When ZrGeO4 [P4/nbm, No. 125] is calculated with PBEsol (remark: without LO-TO splitting), the maximum zone-center phonon frequency (no LO-TO splitting) is 779 cm-1. Measurements on ZrGeO4 (I41/a) find a highest zone-centre phonon of 802 cm⁻¹ (powder, Raman spectroscopy).
When Pt is calculated with PBE, the density of electronic states g(E) within roughly 0.2 eV on either side of the Fermi level is 1.888 states/eV per atom, the mean Fermi velocity ⟨v_F⟩ is 4.041 10⁵ m/s, the Hill shear modulus is 55.80 GPa, the modulus of elasticity (Hill average) is 155.8 GPa, the elastic constant C11 is 307.8 GPa and the elastic constant C12 is 220.1 GPa. In experiments on Pt (Fm-3m), the shear modulus is 63.12 GPa (298 K), the Young's modulus is 170 GPa (polycrystal, wire), the C11 is 358 GPa (extrapolated to 0 K) and the C12 is 250.7 GPa (fcc, 298 K).
When InAgO [C2/m, No. 12] is calculated with PBEsol, the density of electronic states g(E) within roughly 0.4 eV on either side of the Fermi level is 0.117 states/eV per atom.
When Ge3Sc2Se3Te3 [C2/m, No. 12] (at 1 GPa) is calculated with RPBE, the theoretical direct band gap is 0.600 eV.
We ran RPBE on NiS [P4_2/m, No. 84] and found that its V/N is 15 A^3/atom. Measurements on NiS (R3m) find a volume of 13.96 Å³/atom (diffraction).
We ran PBE on ZrMoN2 [R-3m, No. 166] and found that its minimum optical phonon frequency ω_min at the Γ point (imaginary modes negative) is 102.7 cm-1.
When Ti3MoAl8 [Imm2, No. 44] (+3% biaxial strain in the (001) plane) is calculated with PBE, the density of electronic states g(E) within roughly 0.4 eV on either side of the Fermi level is 0.581 states/eV per atom.
We ran PBE on Ge2Sb2Te5 [Cm] and found that its V/N is 32 A^3/atom.
We ran optB88-vdW on MoW3 [Fm-3m] (remark: doubtful: the k-mesh, or the interpolation on it, may be too coarse) and found that its density of electronic states g(E) within roughly 0.2 eV on either side of the Fermi level is 0.511 states/eV per atom and its mean Fermi velocity ⟨v_F⟩ is 5.017 10⁵ m/s.
We ran PET-OMat-S (machine-learned potential) on PtCoGeSi [Pmn21] and found that its minimum optical phonon frequency ω_min at the Γ point (imaginary modes negative) is 76.67 cm-1.
We ran PBEsol on SrHfO3 [P4/mbm, No. 127] (-4.5% biaxial strain in the (110) plane) and found that its strain perpendicular to the (110) plane is 2.689 %.
When CuO2 [Cmcm, No. 63] (at 5 GPa) is calculated with r2SCAN+D3(BJ), the density of electronic states g(E) within roughly 0.2 eV on either side of the Fermi level is 0.792 states/eV per atom.
When SiC [P3m1, No. 156] (-1.5% biaxial strain in the (0001) plane) is calculated with PBE, the E_strain is 8.930 meV per atom and the mean biaxial stress (tension positive) is -9.267 GPa.
We ran PET-MAD-S 1.6 (machine-learned potential) on ScInN2 [P3m1] and found that its compression modulus is 133 GPa.
We ran SCAN on α-cristobalite-like CO2 [P41212] and found that its m_e* is 0.90 m_e.
We ran SevenNet-0 (machine-learned potential) on InAl3N4 [P3m1, No. 156] and found that its V/N is 12 A^3/atom.
We ran Tersoff (force field) on SiGe [P3m1, No. 156] (at 2 GPa) and found that its V/N is 21 A^3/atom.
When Sc2InAlN4 [P2/m, No. 10] is calculated with LDA, the theoretical direct band gap is 1.436 eV.
We ran r2SCAN on InBr [Cmcm, No. 63] (at 3 GPa) and found that its theoretical direct band gap is 1.179 eV. In experiments on InBr (Cmcm) at ambient pressure, the smallest direct gap is 2.33 eV (2 K, polarised reflection).
We ran PBEsol+D3(BJ) on AlN (-2.4% biaxial strain in the (0001) plane, other dimensions held) and found that its E_strain is 20.93 meV per atom and its mean biaxial stress (tension positive) is -14.14 GPa.
We ran r2SCAN on B2 CoAl [Pm-3m, No. 221] (remark: doubtful: it includes the strain energy of another functional's geometry) and found that its ΔE relative to Pmm2 is -275.1 meV per atom.
When NbPI [P-6m2] (at 0.5 GPa) is calculated with rev-vdW-DF2, the V/N is 25 A^3/atom.
We ran SevenNet-l3i5 (machine-learned potential) on SrMgGe [F-43m] (remark: without LO-TO splitting) and found that its maximum zone-center phonon frequency (no LO-TO splitting) is 178 cm-1.
We ran revPBE on K10N3I [P-6m2, No. 187] (+1.2% uniaxial strain along [0001]) and found that its E_strain is 0.381 meV per atom and its applied uniaxial stress (σ > 0 for tension) is 0.237 GPa.